Calculated properties

With r2SCAN, we obtain for PdTe5 (P2/m) an a of 5.198 Å, a b of 4.160 Å, a lattice parameter c of 8.209 Å, a density ρ of 6.963 g cm⁻³, a mean nearest-neighbor separation of 2.787 Å and an angle β between the conventional lattice vectors a and c of 90.02 deg.
With HSE06, we obtain for cubic NbIrCuAl (F-43m) a softest optical mode frequency at q = 0 (negative if unstable) of 107.3 cm-1.
With r2SCAN+rVV10, we obtain for cubic CrFe4Ni (F-43m) a ΔHf of 0.38 eV per atom.
With AM05, we obtain for orthorhombic PdNiAuIn (Pmmm) (-3% biaxial strain in the (001) plane) (remark: doubtful) a ⟨vF⟩ of 4.362 10⁵ m/s.
With BEEF-vdW, we obtain for tetragonal Ti5Ir (P4/mmm) a mean atomic volume of 16.4 Å3/atom.
Calculations on La4Sc (I4/m) with PET-MAD-S 1.6 (machine-learned potential) (remark: doubtful: it relaxed to a cell whose proportions differ from the given one's by over 8%; without LO-TO splitting) yield a highest optical phonon frequency at Γ of 154 cm-1.
Calculations on orthorhombic Ru2Rh2Co (Immm) with PBEsol yield a ΔHf of 0.07 eV per atom.
Calculations on tetragonal Y2AgAl7 (P-4m2) with OFR2 yield a calculated band-gap energy of 0.00 eV.
Calculations on orthorhombic Ag2ZnSnS2Se2 (Fmm2) with PET-OMat-S (machine-learned potential) yield a mean atomic volume of 25.3 Å3/atom.
With PBEsol, we obtain for W2AlGaS8 (Cm) (+2.25% shear strain between [010] and [100]) (remark: without LO-TO splitting) a highest optical phonon frequency at Γ of 436 cm-1.
With revTPSS, we obtain for LiY2AuO2Te2 (P-4m2) an average electron effective mass of 0.75 m₀.
With HSE06, we obtain for Zr5Mo (C2/m) (remark: without LO-TO splitting) a highest optical phonon frequency at Γ of 205 cm-1.
With PBEsol, we obtain for trigonal SrAl2C2 (P-3m1) a ΔHf of -0.13 eV per atom.
Calculations on rhombohedral RbSr2O6I (R-3) with PBEsol yield an average electron effective mass of 0.56 m₀.
Calculations on trigonal InGa5P5Sb (P3m1) with r2SCAN+SOC yield a ΔHf of -0.38 eV per atom.
With HSE06, we obtain for monoclinic CdIn2Se2Te2 (C2) an average electron effective mass of 0.15 m₀.
With mBEEF, we obtain for tetragonal Mg3TaPd4 (P4/mmm) a D(E) averaged from about 0.2 eV below to about 0.2 eV above EF of 0.418 states/eV per atom.
Calculations on monoclinic Au2CdSnS3Te (Cm) with HSE06 (remark: doubtful) yield a calculated band-gap energy of 0.46 eV.
With r2SCAN+rVV10, we obtain for Ti2Pt2Cu2InAl (P-4m2) a calculated band-gap energy of 0.00 eV.
Calculations on monoclinic YScIn2N4 (C2/m) (+2.4% biaxial strain in the (001) plane, other dimensions held) with MACE-MPA-0 (machine-learned potential) yield an energy relative to the unstrained structure of 14.64 meV/atom and an average in-plane stress (tensile positive) of 7.081 GPa.
With HSE06+D3, we obtain for triclinic ordered AlSI0.25Cl0.25Br0.5 (P1) a calculated band-gap energy of 3.96 eV.
With r2SCAN, we obtain for monoclinic ordered Cs0.25Rb0.25K0.5I (P2/m) (at 1 GPa) a mean atomic volume of 46.0 Å3/atom.
With r2SCAN, we obtain for monoclinic KZrNO5 (C2/c) a ΔHf of -1.55 eV per atom.
With r2SCAN+rVV10, we obtain for δ-WN (P-6m2) a mean atomic volume of 10.2 Å3/atom. Measurements on it find a volume of 10.23 Å³/atom (diffraction).